Calculated properties

Crystal & Symmetry & Case & Functional & Remark & Result & measured \\
\hline
AgYSe$_2$ & P2$_1$2$_1$2$_1$, no. 19 & - & PBEsol & - & volume 24 Å³/atom & - \\
BaO & F$\bar{4}$3m, no. 216 & - & DD-r2SCANH & - & theoretical smallest direct gap 5.834 eV & BaO (NaCl type, Fm-3m): smallest direct gap 3.98 eV (single crystal, 2 K, direct gap at X point) \\
Al$_2$CuAg & P6$_3$mc, no. 186 & - & HSE12s & - & density of states within about 0.2 eV of the Fermi level 0.238 states/eV per atom & - \\
AlOsMn & P4/nmm, no. 129 & - & PBEsol & - & bulk modulus 253 GPa & - \\
LaPd3Si & P4mm & - & PBEsol & - & bulk modulus 131 GPa & - \\
Pd$_4$CoFeTa$_2$ & Cmmm, no. 65 & - & r2SCAN & - & lowest optical phonon at the zone centre (negative if imaginary) -208.9 cm⁻¹ & - \\
ordered In$_{0.8}$Ga$_{0.2}$P$_{0.4}$Sb$_{0.6}$ & R3m, no. 160 & -1% equibiaxial strain in (0001) & PBEsol & - & lowest optical phonon at the zone centre (negative if imaginary) 25.98 cm⁻¹ & - \\
B$_2$PAs & P$\bar{4}$m2, no. 115 & ε_[100] = -2.4%, uniaxial & rMS-RPBEl & - & volume 13 Å³/atom & - \\
Hf$_3$O & R$\bar{3}$c, no. 167 & - & HSE06 & - & lowest optical phonon at the zone centre (negative if imaginary) 97.46 cm⁻¹ & - \\
SnPd$_7$ & Fm$\bar{3}$m, no. 225 & - & r2SCAN & - & phonon-limited resistivity at 300 K 21 μΩ cm & - \\
CuNi$_4$Hf & F$\bar{4}$3m, no. 216 & - & HSE06 & doubtful: it includes the strain energy of another functional's geometry & formation energy -0.3 eV/atom & - \\
ZrCdRb$_2$O$_4$ & I$\bar{4}$, no. 82 & - & HSE06 & - & theoretical band gap 4.2 eV & - \\
AuAg$_2$Zr & I4/mmm, no. 139 & - & MACE-MPA-0 (machine-learned potential) & - & formation energy -0.2 eV/atom & - \\
beta-Sn & I41/amd & +1.6% biaxial strain in the (100) plane & LDA & - & density of states within about 0.2 eV of the Fermi level 0.448 states/eV per atom; mean Fermi velocity 12.96 10⁵ m/s; energy relative to the unstrained cell 3.047 meV/atom; mean in-plane stress, positive in tension 1.065 GPa & - \\
Ga$_6$PAs$_5$ & P$\bar{4}$m2, no. 115 & - & PET-MAD-S 1.6 (machine-learned potential) & - & formation energy -0.5 eV/atom & - \\
ZrCoBi & F-43m & +1% uniaxial strain along [110] & PET-MAD-S 1.6 (machine-learned potential) & - & mean lattice thermal conductivity at 300 K 14.91 W/(m K); mean lattice thermal conductivity at 300 K with a single isotope of each element 15.16 W/(m K) & unstrained ZrCoBi (F-43m): thermal conductivity 16.2 W/(m K) (polycrystal, 98.1% dense, 295 K, less the electrons' part, laser flash) \\
RbNa2H3 & Immm & - & PET-MAD-S 1.6 (machine-learned potential) & - & formation energy -0.2 eV/atom & - \\
Cd$_2$MgSe$_3$ & P$\bar{3}$m1, no. 164 & - & r2SCAN & - & volume 22 Å³/atom & - \\
beta-cristobalite-type GeO2 & I-42d & - & r2SCAN & - & volume 16 Å³/atom & GeO2 (P42/mnm): volume 9.26 Å³/atom (diffraction) \\
Ra2YSbO6 & Immm & on the lattice of Ra2YBiO6 & HSE06 & - & theoretical smallest direct gap 4.734 eV & - \\
ordered Ta$_{0.5}$Nb$_{0.5}$PtS$_3$Se & Cm, no. 8 & -4.5% equibiaxial strain in (001) & rMS-RPBEl & - & density of states within about 0.4 eV of the Fermi level 0.367 states/eV per atom & - \\
Ruddlesden-Popper Fe$_2$Sr$_3$O$_6$ & - & +3% shear deformation between [001] and [110] & PBEsol & not the ground state & density of states within about 0.4 eV of the Fermi level 0.417 states/eV per atom; spin polarisation near the Fermi level -63.94 %; largest spin moment on one atom 3.235 μB; energy relative to the unstrained cell 2.195 meV/atom; shear stress 1.774 GPa & - \\
ordered Sc$_{0.5}$Ga$_{0.5}$N & R3m, no. 160 & - & PET-OMat-S (machine-learned potential) & without LO-TO splitting & highest zone-center phonon frequency 668 cm-1 & - \\
AlB3N4 & P-43m & - & HSE06 & - & theoretical band gap 5.0 eV & - \\